DFT results

formula & symmetry & system & functional & calculated band gap [eV] & measured \\
\hline
PtAl$_4$Ge & - & film, in (101) orientation,, about 14 Å thick (on the ordered crystal's own axes) & hybrid DFT (HSE06) & 0.00 & - \\
SrTiN2 & P4/nmm & (100) surface, 9.6 Å film & HSE12+SOC & 2.89 & bulk SrTiN2 (P4/nmm): band gap = 1.63 eV (polycrystal, optical absorption edge) \\
ScPtAgIn & - & (110) film, about 12 Å thick, with Hg for the outermost Ag & DFT (r2SCAN) & 0.00 & - \\
YSiO(11-20) surface & R-3m & 9.4 Å film & HISS & 0.00 & - \\
MoCo3 & Pmmn & - & DFT (r2SCAN) & 0.00 & - \\
InBi$_2$Te$_4$ & R-3m & - & HISS & 0.00 & - \\
CsMgInAs$_2$ & C2/m & - & hybrid DFT (HSE06) & 1.35 & - \\
FrYO$_2$(11-20) surface & P6$_3$/mmc & 8.9 Å film & hybrid DFT (HSE06) & 2.40 & - \\